Computed values

Sb substituting for P in a sheet of P (5.56% Sb) was studied in revTPSS (remark: doubtful), where its electron affinity (EA) equals 4.5 eV.
Within PBE+D3(BJ), P_{S} (site 2 of 8) in Mo1 S8 Ta2 W1 in #1 (1 in 16) is found to have a mean density of states in a window of roughly ±0.4 eV centred on E_F of 0.468 states/eV per atom.
A (001)-oriented slab of Mg1 O1 (about 10 Å thick) was studied in PBEsol, where its electron affinity (EA) equals 1.6 eV.
A sheet of β-PbO in Pbcm (2 layers) was studied in r²SCAN, where its theoretical band gap equals 2.8 eV. As measured, bulk PbO (orthorhombic beta, Pbcm) has a band gap of 2.5 eV.
Within PET-OMAD-S+D3(BJ) (machine-learned potential), Zn_{Cd} (q = 0) in Cd1 S3 Se1 Zn3 in #8 (under +1.6% of biaxial strain in the (001) plane (on the ordered crystal's own axes), 32-atom cell, from the pure elements) is found to have a formation energy of -0.2 eV.
Cu3 S1 Se3 Ta1 in #160 was studied in rev-vdW-DF2, where its hole effective mass (harmonic mean over directions) equals 0.616 mₑ.
Within HSE06, Ba2CoO4 in Pnma (remark: not the ground state; doubtful) is found to have a theoretical widest gap in the density of states around E_F of 2.793 eV.
Within PBE+D3(BJ), a free-standing 2D crystal of As1 Ge1 Se1 in #52 (1 layer) is found to have a formation enthalpy of 0.0 eV/atom.
A neutral N interstitial in beta-Ge3N4 in P63/m (28-atom cell) was studied in HSE06@PBE, where its theoretical electronic gap between occupied and empty levels equals 2.112 eV, its net magnetic moment of the simulation cell (spin only) equals 1 μ_B and its largest local spin magnetic moment μ_spin equals 0.290 μ_B.
Within WC, ordered Al0.75In0.25P in #215 is found to have a formation enthalpy of -0.5 eV/atom.
Mo4SSe4Te3 in Pm was studied in LDA, where its CBM effective mass equals 0.56 mₑ.
V_{Mg} (q = 0) (3-fold site) in As3 Mg2 Sn2 in #160 (28-atom cell) was studied in PBE, where its average displacement of first-nearest-neighbor atoms away from the defect site equals -0.018 Å and its max. displacement of host atoms equals 0.259 Å.
Within HSEsol, Ag2 Hg1 Si1 Te4(100) in #121 (15.7 Å film) is found to have a theoretical E_g (direct) of 1.216 eV.
Ni3 Sn4(001) in #12 (5.0 Å film) was studied in PBEsol, where its γ_surf equals 1.0 J/m2.
B_{i} (q = 0) in Ir1 O2 in #136 (24-atom cell) was studied in PBEsol, where its max. displacement of host atoms equals 0.318 Å.
Cl2 Cu1 Li1 in #156 was studied in PBE (remark: doubtful), where its hole effective mass (harmonic mean over directions) equals 1.623 mₑ.